{"compound": "monoclinic Na2H2SbI", "space_group": "Pm", "method": "HSE06@PBE", "computed minimum direct band gap [eV]": 1.536}
{"compound": "wurtzite InP", "space_group": "P63mc", "system": "+2.4% uniaxial strain along [0001]", "method": "PBE0@PBE", "computed minimum direct band gap [eV]": 1.818, "experiment": "InP (P63mc): band gap = 1.42 eV (nanostructure, 300 K, photoluminescence)"}
{"compound": "trigonal In2AlAs3", "space_group": "P3m1", "method": "GW (G0W0 from PBE)", "computed minimum direct band gap [eV]": 0.771}
{"compound": "hexagonal BaAlGaO3Br2", "space_group": "P-62c", "method": "PBE0@PBE", "computed minimum direct band gap [eV]": 4.851}
{"compound": "tetragonal SnSi2Ge3", "space_group": "I-4m2", "method": "PBE", "computed minimum direct band gap [eV]": 0.207}
{"compound": "Sr2PbSn3O9", "space_group": "P4/mmm", "system": "at 4 GPa", "method": "HSE06", "computed minimum direct band gap [eV]": 3.772}
{"compound": "orthorhombic InS", "space_group": "Pnnm", "system": "+4.5% shear deformation between [100] and [001]", "method": "PBEsol", "computed minimum direct band gap [eV]": 1.466, "experiment": "unstrained InS (orthorhombic, Pnnm): smallest direct gap = 2.58 eV (single crystal, 10 K, optical absorption)"}
{"compound": "Ba2HfS4", "space_group": "I4/mmm", "system": "-1.5% biaxial strain in the (100) plane", "method": "LDA", "computed minimum direct band gap [eV]": 0.798}
{"compound": "WMoS4", "system": "ultrathin sheet, uniaxially strained in-plane by +6%, normal to a shortest lattice vector", "method": "HSE06@PBE", "computed minimum direct band gap [eV]": 2.032}
{"compound": "rhombohedral In4Se3S", "space_group": "R3m", "system": "-2.4% biaxial strain parallel to (0001)", "method": "PBE0@PBE", "computed minimum direct band gap [eV]": 1.866}
{"compound": "Ba2ZrTiO6", "space_group": "Fm-3m", "system": "at 10 GPa", "method": "SCAN", "computed minimum direct band gap [eV]": 2.911}
{"compound": "Sr2ZrTiO6", "space_group": "Fm-3m", "method": "WC", "computed minimum direct band gap [eV]": 2.442}